Simulation summary

r2SCAN meta-GGA predicts that GaAl3As4 (space group Pm) (remark: doubtful: it includes the strain energy of another functional's geometry) has an energy relative to the Cm ordering with 42% unlike pairs of -0.047 meV per atom.
Measurements on unstrained SrF2 (Fm-3m) find a density of 4.24 g/cm³ (theoretical full density). DFT (PBEsol) gives cubic SrF2 (space group Fm-3m) (-0.75% biaxial strain in the (001) plane) a volumetric mass density of 4.390 g/cc, a mean nearest-neighbor separation of 2.490 Å, a minimum distance from F to its nearest neighbors of 2.490 Å, a largest F–ligand distance in the first coordination shell of 2.490 Å and a strain perpendicular to the (001) plane of 0.572 %.
HSE06@PBE predicts that zinc indate (ZnIn₂O₄) (space group Pnma, no. 62) (ε_[100] = +2.4%, uniaxial) (remark: doubtful: the k-points may have missed a band edge, or a crossing of bands) has a calculated VBM–CBM gap of 2.05 eV.
DFT (PBE) predicts that rock salt silver(I) fluoride (space group Fm3̄m, no. 225) (remark: doubtful) has a density of states within about 0.2 eV of the Fermi energy of 0.203 states/eV per atom.
DFT (PBE) gives Dy3 Ni2 Si2 (space group Pbcm, no. 57) a mean atomic volume of 18.9 Å³ per atom.
DFT (PBEsol) predicts that Al1 As1 In2 P2 (space group Imm2, no. 44) has a conduction-band effective mass of 0.08 m0.
DFT (PBE) predicts that Ga1 In5 N6 (space group P3m1, no. 156) (ε_[0001] = +0.5%, uniaxial) has an elastic strain energy of 0.191 meV per atom and a uniaxial tensile stress (negative in compression) of 0.940 GPa.
DFT (PBE) predicts that MgZn5O6 (space group Cm) has a mh* (harmonic average over directions) of 0.586 m0.
When unstrained As1 Ga2 P1 (alloy, F-43m) is measured, the band gap is 2.0 eV (300 K). DFT (PBEsol) predicts that As1 Ga2 P1 (space group P4̄m2, no. 115) ((100)-plane biaxial strain: +1%) has a calculated VBM–CBM gap of 0.86 eV.
r2SCAN meta-GGA gives Ga1 In1 S2 (space group P6̄m2, no. 187) (remark: doubtful: it includes the strain energy of another functional's geometry) a ΔHf of -0.71 eV per atom.
PET-OMat-S+D3(BJ) (machine-learned potential) predicts that Al1 Gd1 N3 Sc1 (space group Imm2, no. 44) has a ΔHf of -1.55 eV per atom.
DFT (PBE) predicts that Nb1 Re1 Si1 (space group P6̄2m, no. 189) has a density of states within about 0.2 eV of the Fermi energy of 0.702 states/eV per atom.
PET-MAD-S 1.6 (machine-learned potential) predicts that N3 Ta2 Zr1 (space group C2/m, no. 12) has a mean atomic volume of 11.2 Å³ per atom.
Experiment gives unstrained MnS (α, Fm-3m) an ordered moment of 5 μB (for Mn, low temperature, neutron diffraction). DFT (PBE) predicts that MnS (space group R-3m) (+0.8% uniaxial strain along [0001]) has a largest local spin magnetic moment μ_spin of 4.043 μB, an elastic strain energy of 0.240 meV per atom and a uniaxial tensile stress (negative in compression) of 0.771 GPa.
DFT (PBEsol) gives Ge1 Sb2 Se2 Te2 (space group R3̄m, no. 166) ((0001)-plane biaxial strain: -3%) a density of states within about 0.2 eV of the Fermi energy of 0.247 states/eV per atom, an elastic strain energy of 8.403 meV per atom and a half-trace of the in-plane stress tensor (compression negative) of -1.509 GPa.
DFT (PBEsol) predicts that B1 Br3 Ca3 N2 (space group R32, no. 155) ((0001)-plane biaxial strain: +2%) has a mean atomic volume of 24.7 Å³ per atom.